DFT results

crystal, space group, case, method, remark, result, experiment
Sn2STe, P4/mmm, -, MACE-MPA-0 (machine-learned potential), -, ΔEf -0.3 eV atom⁻¹, -
In3AlNAs3, R3m, -, GFN1-xTB (tight binding), -, V/N 23 Å3/atom, -
CaPb2Te3, P-3m1, lattice parameters set to SrPb2Te3 values, PET-OMAD-S (machine-learned potential), -, bulk modulus K 34 GPa, -
MgLaNi2Sb2, P-3m1, -, hybrid DFT (HSE06), -, average DOS within approximately ±0.2 eV of the Fermi level 0.343 states/eV per atom, -
BaCaPCl, R3m, -, hybrid DFT (HSE06), -, calculated band-gap energy 2.1 eV, -
Nb4S6TeSe, Pm, -, r2SCAN+D3(BJ), -, mean bond length between the Nb site and its 6 nearest neighbours 2.530 Å, -
Nb4MoGa, P4/mcc, lattice parameters set to Hf4MoGa values, hybrid DFT (HSE06), -, calculated band-gap energy 0.0 eV, -
Sc2SeTe2, R-3m, "biaxial ε∥ = +1.6%, (0001) plane", rVV10, -, "ΔE vs. the undeformed cell 3.972 meV per atom; average in-plane normal stress (+ tensile, − compressive) 1.392 GPa", -
Li7Ag2, P-31m, -, BEEF-vdW, -, average DOS within approximately ±0.2 eV of the Fermi level 0.378 states/eV per atom, -
HfPdAs, P-62m, -, DFT (r2SCAN), -, a-axis lattice constant 6.694 Å; unit-cell parameter c 3.928 Å; theoretical density 11.76 g/cm^3; average nearest-neighbor distance 2.574 Å, -
ErTi2Ga4, I4/mmm, -, MACE-MPA-0 (machine-learned potential), -, ΔEf -0.5 eV atom⁻¹, -
AuPd4, R-3m, -, DFT (r2SCAN), -, theoretical density 13.39 g/cm^3; average nearest-neighbor distance 2.767 Å; a-axis lattice constant 2.795 Å; unit-cell parameter c 34.24 Å; shortest interatomic distance involving Au 2.795 Å, -
Ge3SiC2, Imm2, -, DFT (PBEsol), -, ΔEf 0.9 eV atom⁻¹, -
Ba2SnIn, Cm, -4.5% strain applied along the [100] axis, DFT (r2SCAN), -, V/N 46 Å3/atom, -
CuSn2, Fm-3m, -, DFT (PBEsol), -, bulk modulus K 74 GPa, -
Ta2Au, C2/m, -, DFT (PBEsol), -, average DOS within approximately ±0.2 eV of the Fermi level 0.808 states/eV per atom; arithmetic mean of the Voigt and Reuss shear moduli 65.47 GPa; Hill-averaged Young's modulus 177.4 GPa; isotropic Poisson ratio (VRH) 0.355; polycrystalline P-wave velocity 4.050 km/s; aggregate shear-wave velocity VS 1.920 km/s, -
Zr3Rh2Ga4, P-6, P = 16 GPa, hybrid DFT (HSE06), -, average DOS within approximately ±0.2 eV of the Fermi level 0.178 states/eV per atom, -
InAlB2As4, I-42m, -, DFT (PBEsol), -, θD from elastic constants 402.5 K, -
hexagonal zirconium(II) oxide, P-62m, "biaxial ε∥ = +1%, (0001) plane", DFT-LDA, -, average DOS within approximately ±0.2 eV of the Fermi level 0.073 states/eV per atom, -
TaNiGa, Cmcm, "biaxial ε∥ = -2%, (010) plane", EV93, -, average DOS within approximately ±0.2 eV of the Fermi level 0.448 states/eV per atom, -
zirconium titanate, I4_1md, P = 9 GPa, revTPSS, -, effective mass of electrons 1.12 m_0, -
C13H10N4S5, C2, -, rVV10, -, calculated minimum vertical band gap 0.638 eV, -
CdGa2, I4/mmm, -, PET-OMat-S (machine-learned potential), -, ΔEf 0.0 eV atom⁻¹, -
C9H9ClN2O2, P-1, "biaxial ε∥ = +1.6%, (001) plane", r2SCAN+D3(BJ), -, a-axis lattice constant 7.064 Å; unit cell dimension b 7.396 Å; unit-cell parameter c 9.181 Å; theoretical density 1.571 g/cm^3; average nearest-neighbor distance 1.197 Å; shortest Cl–neighbor distance in the first coordination shell 1.747 Å, "C9H9ClN2O2 (P-1): a = 7.162, b = 7.417, c = 9.469 Å (298 K, X-ray diffraction, on the paper's own axes)"
Au8In3Sn, R3m, -, PET-MAD-S 1.6 (machine-learned potential), -, ΔEf 0.0 eV atom⁻¹, -
Cd2Be2SSe3, P3m1, -, WC, -, calculated band-gap energy 1.1 eV, -
SrNiCoSn2, P4/nmm, -, DFT (r2SCAN), -, a-axis lattice constant 4.527 Å; unit-cell parameter c 10.06 Å; theoretical density 7.126 g/cm^3; average nearest-neighbor distance 2.714 Å; shortest Ni–neighbor distance in the first coordination shell 2.568 Å; maximum first-shell bond length around nickel 2.568 Å, -
ZrTiMo2Si2, Pmn2_1, lattice parameters set to HfZrMo2Si2 values, hybrid DFT (HSE06), -, calculated band-gap energy 0.0 eV, -
V5Ru2Fe, I4/mmm, -1% uniaxial strain along [001], DFT (r2SCAN), -, average lateral strain 0.265 %, -
Zr2PtNiSi4, Pm, -, TPSS, doubtful: it includes the strain energy of another functional's geometry, ΔEf -0.5 eV atom⁻¹, -
Sn3GeTe4, Cmmm, -, DFT (PBEsol), -, calculated band-gap energy 0.0 eV, -
C16H14IN3S2, P1, P = 4.5 GPa, HSE06+D3(BJ), doubtful, mh* (harmonic average over directions) 6.173 m_0, -